| crystal | system | theory | computed electronic band gap [eV] | expt. |
|---|---|---|---|---|
| willemite-II N$_{4}$Si$_{3}$ | under uniaxial strain of +1.2% in the [111] direction | GFN1-xTB (tight binding) | 4.56 | unstrained N4Si3 (Fd-3m): band gap = 4.85 eV (powder, soft X-ray emission and absorption) |